Computed values

| Compound | Space group | Method | Volume [Å³/atom] | measured |
|---|---|---|---|---|
| Mg2I3 | P-31m | r2SCAN+rVV10 | 37 | - |
| ZnSiAs2 | R3m | DFT-r2SCAN | 22 | - |
| rhombohedral ZnGa7Te8 | R3m | DFT-r2SCAN | 31 | - |
| orthorhombic Ge2ON2 | Cmc21 | DFT-HSE06 | 14 | volume 13.68 Å³/atom (diffraction) |
| Li2SiO3 | C2221 | DFT-PBEsol | 10 | Li2SiO3 (Cmc21): volume 9.83 Å³/atom (298 K, diffraction) |
| tetragonal Yb3S2F4 | I4/mmm | DFT-r2SCAN | 15 | volume 15.48 Å³/atom (diffraction) |
| triclinic CsCu2ScBr6 | P1 | r2SCAN+rVV10 | 29 | - |
| rhombohedral CsLa2Pa2As5 | R-3m | DFT-PBE | 30 | - |